Calculated properties

Task: estimate the DFT (r2SCAN) result for Ni3As2O8 (P-1).
Answer: volume 11.7 Å³ per atom
Measurements on Ni3As2O8 (Cmce) find a volume of 10.51 Å³/atom (diffraction).